Calculated properties

MgIn2S4 (magnesium thioindate) [Imma] was studied in HSE06+D3, where its volume equals 21.4 Å³/atom. Experiment gives MgIn2S4 (Fd-3m) a volume of 21.80 Å³/atom (diffraction). Within AM05, SrAuSi3 [I4mm] is found to have a lattice constant a of 4.398 Å and a lattice constant c of 9.790 Å. As measured, it has a = 4.409, c = 9.947 Å. Fe2MnGa [Fm-3m] was studied in PBE0 (remark: in its own antiferromagnetic order), where its magnetic moment equals 0.00 μB/atom. Within r2SCANh, layered perovskite neodymium dititanate is found to have a volume of 12.3 Å³/atom. In the lab, it shows a volume of 12.26 Å³/atom (293 K, diffraction).